VPO$_{5}$ (vanadyl phosphate), sheet / MGGAC / electron affinity: 6.15 eV
orthorhombic SrPb$_{2}$TeSe$_{2}$ [Imm2] / DFT (PBEsol) / volume: 30.8 Å³ per atom
tetragonal HfCrN [P4/nmm], (100) surface plane, slab thickness = 9.3 Å / PBEsol+DMFT / calculated band gap: 0.00 eV
hcp Co [P63/mmc], Al substituting for Co, 1 in 36 / DFT (PBEsol) / substitution energy: -0.89 eV
trigonal Hf$_{3}$TaSe$_{8}$ [P-3m1], neutral Hf interstitial (Hf$_\text{i}$), 36-atom simulation cell, with respect to the elemental phases / r2SCAN+D3(BJ) / defect formation energy: -1.62 eV
In2GaAl3As6 [P3m1], Ge substituting for In (site 2 of 2), 1 in 8 / DFT (PBEsol) / substitution energy: 0.84 eV
tetragonal LiMn$_{2}$Rh$_{3}$ [P4/mmm] / DFT (PBEsol) / density of states within about 0.4 eV of the Fermi level: 0.859 states/eV per atom / spin polarisation near the Fermi level: 61.01 % / largest spin moment on one atom: 3.049 μB
TiCo2NiSi2 [Pmn21] / DFT (PBEsol) / elastic Debye temperature: 473.9 K
monoclinic In$_{3}$Al$_{2}$P$_{5}$ [Cm], neutral vacant In site (VIn) (site 2 of 3), 30-atom simulation cell, with respect to the elemental phases / DFT (LDA) (remark: doubtful: it includes the strain energy of another functional's geometry) / defect formation energy: 4.72 eV
monoclinic Hf$_{3}$TiS$_{4}$Se$_{4}$ [Cm], sheet, 1-layer / rVV10 / energy of formation: -1.32 eV per atom
tetragonal ZnV$_{2}$O$_{4}$ [I4$_{1}$/amd] / GAM / density of states within about 0.4 eV of the Fermi level: 0.705 states/eV per atom / largest spin moment on one atom: 1.766 μB [measured: ordered moment = 0.65 μB (for V, 1.8 K, neutron powder diffraction)]
orthorhombic CaMgGe [Pnma], (100) surface plane, slab thickness = 11.1 Å / GW (G0W0 from r2SCAN) / calculated smallest direct gap: 0.525 eV
orthorhombic LaCuO$_{3}$ [Pbcm], (010) surface plane, slab thickness = 6.3 Å / hybrid DFT (HSE06) / mean distance to the nearest neighbour: 1.938 Å / distance between the film's outermost nuclei: 4.194 Å / shortest distance between two atoms: 1.787 Å
cubic Cs$_{2}$ScAgF$_{6}$ [Fm-3m] / BEEF-vdW / volume: 20.0 Å³ per atom
monoclinic CdHg$_{3}$ZnS$_{5}$ [Cm] / hybrid DFT (HSE06) / calculated widest gap near the Fermi level: 0.951 eV / calculated gap between filled and empty levels: 0.951 eV
trigonal SnGeSi$_{6}$ [P3m1], neutral vacant Ge site (VGe), 32-site supercell / DFT (r2SCAN) / calculated gap between filled and empty levels: 0.000 eV